{"formula": "monoclinic ordered Ga₀.₇₅Al₀.₂₅N", "sg": "Pm", "case": "Pm order with 38% unlike pairs", "xc": "PBE+D3(BJ)", "volume per atom [A^3/atom]": 11.3}
{"formula": "orthorhombic B₄V₃", "sg": "Immm", "case": "-1% biaxial strain in the (010) plane", "xc": "GGA-PBEsol", "volume per atom [A^3/atom]": 8.2, "expt.": "unstrained B4V3 (Immm): volume 8.52 Å³/atom (diffraction)"}
{"formula": "CdZnTe2", "sg": "Cm", "xc": "GGA-PBEsol", "volume per atom [A^3/atom]": 31.0}
{"formula": "trigonal Al₂AsInSb₂", "sg": "P3m1", "xc": "DFT-LDA", "volume per atom [A^3/atom]": 28.4}
{"formula": "orthorhombic Fe₂MnNi₄Pt", "sg": "Pmm2", "xc": "GGA-PBEsol", "remark": "not the ground state", "volume per atom [A^3/atom]": 11.5}
{"formula": "Y3Si6N11", "sg": "P4bm", "xc": "GFN1-xTB (tight binding)", "volume per atom [A^3/atom]": 12.9}
{"formula": "hexagonal CNa₂O₃", "xc": "PET-OMAD-S+D3(BJ) (machine-learned potential)", "volume per atom [A^3/atom]": 11.9, "expt.": "CNa2O3 (C2/m): volume 11.56 Å³/atom (295 K, diffraction)"}
{"formula": "orthorhombic AsBiO₄", "sg": "Cmcm", "xc": "CHGNet 0.3.0 (machine-learned potential)", "volume per atom [A^3/atom]": 16.2, "expt.": "AsBiO4 (P21/c): volume 13.35 Å³/atom (diffraction)"}
{"formula": "rhombohedral BiNa₂NbO₆", "sg": "R3̄", "xc": "GGA-PBEsol", "volume per atom [A^3/atom]": 12.5}
{"formula": "cubic Bi₂Cd₃", "sg": "Pn3̄m", "xc": "GGA-PBE", "volume per atom [A^3/atom]": 34.7}
{"formula": "ψ-Au₃In₂", "case": "-0.5% uniaxial strain along [11-20]", "xc": "PET-OMat-S (machine-learned potential)", "volume per atom [A^3/atom]": 22.0}
{"formula": "hexagonal AlGa₂N₃", "sg": "P6₃mc", "case": "-1% biaxial strain in the (10-10) plane", "xc": "MACE-MPA-0 (machine-learned potential)", "volume per atom [A^3/atom]": 11.2}
{"formula": "double perovskite Ca₂O₆SiTi", "xc": "r2SCAN+D3(BJ)", "volume per atom [A^3/atom]": 10.1, "expt.": "volume 10.17 Å³/atom (diffraction)"}
{"formula": "trigonal InNiSbZn", "sg": "P3m1", "case": "+0.5% biaxial strain in the (0001) plane", "xc": "SevenNet-l3i5 (machine-learned potential)", "volume per atom [A^3/atom]": 20.1}
{"formula": "monoclinic Co₂IrSi₄Ti", "sg": "Pm", "xc": "GGA-PBEsol", "volume per atom [A^3/atom]": 12.4}
{"formula": "monoclinic LaO₈Ta₂Y", "sg": "P2", "case": "+1.6% biaxial strain in the (001) plane", "xc": "SevenNet-l3i5 (machine-learned potential)", "volume per atom [A^3/atom]": 13.7}
{"formula": "trigonal ordered MoS₁.₅Te₀.₅", "sg": "P3m1", "case": "+1% uniaxial strain along [11-20]", "xc": "rVV10", "volume per atom [A^3/atom]": 20.4}
{"formula": "Cu3Al3N2F6", "sg": "P-4m2", "xc": "GGA-PBE", "volume per atom [A^3/atom]": 10.9}
{"formula": "TaCo2Ag", "sg": "P4/mmm", "xc": "GGA-PBE", "volume per atom [A^3/atom]": 13.7}
{"formula": "Ti2SiTe6", "sg": "C2/m", "xc": "PBE+D3(BJ)", "volume per atom [A^3/atom]": 25.6}
{"formula": "monoclinic HfO₈Si₂Zr", "sg": "P2", "xc": "MACE-MPA-0 (machine-learned potential)", "volume per atom [A^3/atom]": 11.5}
{"formula": "NaOH", "sg": "Pbcm", "case": "+0.75% biaxial strain in the (010) plane", "xc": "MACE-MPA-0+D3(BJ) (machine-learned potential)", "remark": "doubtful: it relaxed to a cell whose proportions differ from the given one's by over 8%", "volume per atom [A^3/atom]": 9.9, "expt.": "unstrained NaOH (P21/m): volume 10.98 Å³/atom (diffraction)"}
{"formula": "MgZnO2", "sg": "Pmm2", "case": "Pmm2 order", "xc": "SevenNet-l3i5 (machine-learned potential)", "volume per atom [A^3/atom]": 12.3}
{"formula": "rhombohedral HgSbSe₂", "sg": "R3̄m", "xc": "SevenNet-0 (machine-learned potential)", "volume per atom [A^3/atom]": 25.9}